First-principles data

With DFT-PBEsol, we obtain for ZrPd<sub>3</sub>Au<sub>2</sub> (Cmmm) (biaxially strained by -2% in the (001) plane) a density of states within about 0.2 eV of the Fermi level of 0.369 states/eV per atom, an energy relative to the unstrained cell of 9.722 meV/atom and a mean in-plane stress, positive in tension of -5.048 GPa. With DFT-r2SCAN, we obtain for Mn<sub>2</sub>CoSi (F-43m) (in the Mn<sub>2</sub>RuSi lattice) (remark: doubtful: a control may not isolate what it is meant to, or may not be quite as described; without LO-TO splitting) a highest zone-center phonon frequency of 320 cm-1. Calculations on BaAu<sub>3</sub>Ge (I4mm) with DFT-PBEsol yield a volume of 22.7 Å³/atom. With rVV10, we obtain for InAlTe<sub>3</sub> (P2<sub>1</sub>/m) a volume of 35.7 Å³/atom. With SCAN, we obtain for BaBe<sub>2</sub>As<sub>2</sub> (I4/mmm) a mean electron effective mass of 0.50 m_e. With DFT-r2SCAN, we obtain for Al6N2P2SbAs (P1) (remark: without LO-TO splitting) a highest zone-center phonon frequency of 673 cm-1. With DFT-PBEsol, we obtain for Ba<sub>2</sub>BN<sub>2</sub>Cl (R-3m) (remark: without LO-TO splitting) a highest zone-center phonon frequency of 1720 cm-1. Calculations on Rb<sub>2</sub>YScS<sub>4</sub> (P-3m1) (in the Cs<sub>2</sub>YScS<sub>4</sub> lattice) with DFT-r2SCAN yield a mean distance to the nearest neighbour of 2.902 Å and a mean distance from the Rb site to its 6 nearest neighbours of 3.426 Å. With HSEsol, we obtain for InGa3N4 (Pmm2) (at 4 GPa) a theoretical smallest direct gap of 2.103 eV. As measured, In0.25Ga0.75N (alloy, wurtzite, P63mc) has a band gap of 2.71 eV (film, spectroscopic ellipsometry). With DFT-HSE06, we obtain for TaRh<sub>2</sub>Al<sub>3</sub> (P4/mmm) a theoretical band gap of 0.00 eV. With OFR2, we obtain for RbNaMgCl<sub>4</sub> (I4mm) a mean electron effective mass of 0.43 m_e. With DFT-PBEsol, we obtain for Zn2Sc6O (Fm-3m) a formation energy of -0.84 eV/atom. Calculations on Sc<sub>2</sub>In<sub>2</sub>Y<sub>3</sub>N<sub>7</sub> (R3m) with DFT-HSE06 yield a mean electron effective mass of 0.44 m_e. Calculations on NbAu<sub>3</sub> (P4/mmm) with r2SCAN+rVV10 yield a formation energy of -0.14 eV/atom. With DFT-PBEsol, we obtain for Ti<sub>2</sub>Cu<sub>3</sub>Ga (P4/mmm) a lowest optical phonon at the zone centre (negative if imaginary) of 87.55 cm⁻¹. With DFT-r2SCAN, we obtain for ordered Cd<sub>0.6</sub>Mg<sub>0.4</sub>Te (R3m) a theoretical band gap of 1.60 eV. Experimentally, Cd0.6Mg0.4Te (alloy, F-43m) has a band gap of 2.35 eV (film, 5 K).